DFT results

formula, symmetry, case, method, remark, result, measured
Al2Ga2In3P7, "R3m, No. 160", -, PET-OMat-S (machine-learned potential), without LO-TO splitting, highest-frequency Γ mode without LO–TO splitting 442 1/cm, -
As2S3, "Pmn21, No. 31", same cell size and shape as P2S3, PET-MAD-S 1.6+D3(BJ) (machine-learned potential), -, lowest q = 0 optical phonon frequency ν_opt (minus sign if imaginary) 22.48 1/cm, -
ZnGeS2, "P3m1, No. 156", -, rev-vdW-DF2, without LO-TO splitting, highest-frequency Γ mode without LO–TO splitting 326 1/cm, -
PdCu3, "R-3m, No. 166", -, PET-OMat-S (machine-learned potential), -, V/N 12.9 A^3/atom, PdCu3 (P4/mmm): volume 12.50 Å³/atom (diffraction)
Al4CuAg2Ir, "P3m1, No. 156", under uniaxial strain of +1.6% in the [11-20] direction, DFT (r2SCAN), -, unit cell dimension a 4.219 Å; cell parameter along the c axis 8.104 Å; density ρ 7.618 g/cc; ⟨d_NN⟩ 2.540 Å; minimum first-shell coordination distance d_min of Cu 2.438 Å; longest Cu bond length in the first coordination shell 2.945 Å, -
ordered Sc1.5In0.5YN3, "P3m1, No. 156", -, DFT (PBEsol), -, incompressibility 190 GPa, -
ordered Ta1.5Nb2.5Al0.5Ga0.5Ge, "P1, No. 1", -, HSE12s, -, V/N 16.8 A^3/atom, -
GaTi4B2S, "P-6m2, No. 187", -, r2SCAN+rVV10, -, V/N 13.9 A^3/atom, -
MgZn2S3, P3m1, at 1 GPa, mBJ, -, theoretical minimum direct band gap 3.949 eV, -
NiNb, "P4/mmm, No. 123", -, DFT (r2SCAN), -, D(E) averaged from about 0.2 eV below to about 0.2 eV above E_F 0.906 states/eV per atom; Fermi-surface average of v_F 4.561 10⁵ m/s, -
Sn3PbGe2Si2, C2, -, hybrid DFT (HSE06), doubtful: it includes the strain energy of another functional's geometry, heat of formation 0.15 eV/atom, -
Pb6S5Se, "P-3m1, No. 164", -, DFT-LDA, -, isotropic shear modulus μ (Hill approximation) 36.07 GPa; modulus of elasticity (Hill average) 91.04 GPa; elastic stiffness coefficient c11 109.4 GPa; elastic stiffness coefficient c12 31.96 GPa; elastic stiffness coefficient c13 49.58 GPa; elastic stiffness coefficient c33 92.09 GPa, -
ordered Al0.5Ga1.5O3, "Cm, No. 8", -, PET-OMAD-S (machine-learned potential), -, V/N 10.3 A^3/atom, -
K3F2Br, "Immm, No. 71", -, DD-r2SCANH, -, theoretical minimum direct band gap 8.446 eV, -
SrCa3S4, P4/mmm, -1.5% uniaxial strain along [110], DFT (PBEsol), -, E(ε) − E(0) 2.240 meV per atom; uniaxial tensile stress (negative in compression) -2.096 GPa, -
Lu3YSb2Te2, "Cm, No. 8", -, PET-OMAD-S (machine-learned potential), -, isotropic shear modulus μ (Hill approximation) 14.07 GPa; modulus of elasticity (Hill average) 38.71 GPa; isotropic Poisson ratio (VRH) 0.376; isotropic aggregate V_P 2.915 km s⁻¹; transverse sound velocity v_t of the polycrystalline aggregate 1.301 km s⁻¹; θ_D from elastic constants 144.3 K, -
CdNi6Nb, "P4/mmm, No. 123", -, PET-OMat-S (machine-learned potential), -, elastic stiffness coefficient c44 98.21 GPa; isotropic Poisson ratio (VRH) 0.307; isotropic aggregate V_P 5.496 km s⁻¹; transverse sound velocity v_t of the polycrystalline aggregate 2.901 km s⁻¹; θ_D from elastic constants 414.6 K, -
SrCaSn2O6, Imm2, -, DFT (PBEsol), -, heat of formation -2.31 eV/atom, -
SrCaAg2Cu2Si4, C222, -, DFT (r2SCAN), -, lowest q = 0 optical phonon frequency ν_opt (minus sign if imaginary) 76.87 1/cm, -
SnSi2, "Imma, No. 74", at 1 GPa, DFT (PBEsol), -, D(E) averaged from about 0.2 eV below to about 0.2 eV above E_F 0.149 states/eV per atom, -
AlScMnS2Se2, "P1, No. 1", -, hybrid DFT (HSE06), -, highest Gamma-point phonon wavenumber of the calculated cell 424.6 1/cm; maximum spin magnetic moment on a single atom 4.496 Bohr magnetons, -
Al8Rh3Ni, "Pm-3m, No. 221", -, MS-B86bl, -, D(E) averaged from about 0.4 eV below to about 0.4 eV above E_F 0.449 states/eV per atom, -
SrCaAu2Zn, Imm2, "+2% uniaxial strain along [001], other dimensions held", hybrid DFT (HSE06), -, D(E) averaged from about 0.2 eV below to about 0.2 eV above E_F 0.369 states/eV per atom; E(ε) − E(0) 2.323 meV per atom; uniaxial tensile stress (negative in compression) 1.472 GPa, -
PdV2, "Fd-3m, No. 227", -, SCAN+rVV10, -, heat of formation -0.12 eV/atom, -